DFT results

1. silver orthovanadate (I4̄2m, no. 121): MACE-MPA-0+D3(BJ) (machine-learned potential) cell volume per atom 15.6 A^3/atom [experiment: Ag3VO4 (C2/c): volume 14.55 Å³/atom (153 K, diffraction)]